First-principles data

Experimentally, unstrained FeAl (Pm-3m) has a volume of 12.32 Å³/atom (diffraction). According to PET-OMat-S (machine-learned potential), FeAl (space group Imma) (+1% biaxial strain in the (001) plane) has an average volume per atom of 12.7 Å³ per atom.
In experiments on SnTe (Fm-3m), the volume is 31.45 Å³/atom (diffraction). According to r²SCAN+rVV10, SnTe (space group Pnma) has an average volume per atom of 32.2 Å³ per atom.
When InS (Pnnm) is measured, the volume is 23.29 Å³/atom (diffraction). According to optB86b-vdW, InS (space group R3m) has an average volume per atom of 26.5 Å³ per atom.
At the GFN1-xTB (tight binding) level, InB3N4 (space group P-43m) (+2% biaxial strain in the (111) plane) shows an average volume per atom of 8.4 Å³ per atom.
According to DFT-LDA, Zr2Al3 (space group P4/m) has an average volume per atom of 17.7 Å³ per atom.
At the PET-OMAD-S (machine-learned potential) level, Cd2HgS2Se (space group Imm2) shows an average volume per atom of 26.0 Å³ per atom.
According to HSE06+D3(BJ), Hf2TaSe4Te2 (space group P3m1) (-1% uniaxial strain along [1-100]) has an average volume per atom of 23.7 Å³ per atom.
When unstrained Y2Si2O7 (C2/m) is measured, the volume is 12.91 Å³/atom (100 K, diffraction). At the vdW-DF3-opt2 level, β-Y2Si2O7 (space group C2/m) (+1.5% biaxial strain in the (100) plane) shows an average volume per atom of 13.3 Å³ per atom.
In experiments on CdSe (P63mc), the volume is 28.05 Å³/atom (diffraction). According to HSEsol, cadmoselite (CdSe) has an average volume per atom of 27.9 Å³ per atom.
Experiment gives unstrained TiPd3 (Pm-3m) a volume of 13.94 Å³/atom (diffraction). According to HISS, L12 TiPd3 (-1.5% biaxial strain in the (111) plane) has an average volume per atom of 14.3 Å³ per atom.
At the PBEsol+D3(BJ) level, ordered Ga0.5Al0.5As (space group P3m1) (+1% biaxial strain in the (0001) plane) shows an average volume per atom of 22.7 Å³ per atom.
According to DFT-LDA, Sr2Au (space group Fm-3m) has an average volume per atom of 34.1 Å³ per atom.
According to DFT-LDA, YCu2Zn3 (space group P6/mmm) has an average volume per atom of 14.8 Å³ per atom.
At the HSE level, La4Pt3O8 (space group I4/mmm) shows an average volume per atom of 14.8 Å³ per atom.
At the SOGGA11 level, YZrSn4 (space group F-43m) shows an average volume per atom of 27.2 Å³ per atom.
In the lab, NaMgSb (P4/nmm) shows a volume of 27.57 Å³/atom (diffraction). At the rSCAN level, NaMgSb (space group F-43m) shows an average volume per atom of 27.9 Å³ per atom.